Simulation summary

compound; space group; system; expt.; functional; volume per atom [Å3/atom]
rhombohedral Li3Ni3TeO8; R-3m; -1.6% (0001) biaxial strain; -; SevenNet-0 (machine-learned potential); 10.0
cubic Ta3MnAl2B (tantalum manganese aluminum boride); Fd-3m; -; -; DFT-PBE; 14.5
CsRbGe2Br6; Pm; -; -; DFT-PBEsol; 35.5
rhombohedral SiGe; R-3m; +1.5% (0001) biaxial strain; -; MACE-MPA-0 (machine-learned potential); 22.2
monoclinic Cs2Ni2Cl3I3; Cm; -; -; DFT-PBE; 35.0
InAl3As4; R3m; -; -; CHGNet 0.3.0 (machine-learned potential); 24.9
rhombohedral Si2CGe; R3m; -; -; DFT-PBE; 16.2
orthorhombic tridymite (SiO2); C222_1; uniaxially strained by -1% along [010]; unstrained SiO2 (C2221): volume 15.08 Å³/atom (diffraction); DFT (LDA); 12.8
monoclinic HfNb3Si3Ge; Pm; -; -; PET-MAD-S 1.6 (machine-learned potential); 15.9
tetragonal KTi2CP; P4mm; -2.25% (110) biaxial strain; -; MACE-MPA-0 (machine-learned potential); 20.7
In2SeS; Pmn21; +1.6% biaxial strain in the (001) plane; -; DFT-PBE; 28.4
hexagonal TiPdGe (titanium palladium germanide); P-62m; -; volume 15.52 Å³/atom (293 K, diffraction); DFT-PBEsol; 15.2
tetragonal SnPbSeTe; P4/mmm; uniaxially strained by +1.5% along [001]; -; DFT-r2SCAN; 31.7
TaNb2Ru9; P4/mmm; -1.6% uniaxial strain along [110]; -; PET-MAD-S 1.6 (machine-learned potential); 14.5
rhombohedral Cd2Hg2ZnTe5 (cadmium mercury zinc telluride); R3m; +1.5% (0001) biaxial strain; -; DFT-PBE; 35.8
Ga4TeSe2S; P3m1; P3m1 order with 0% unlike pairs; -; PBEsol+D3(BJ); 23.6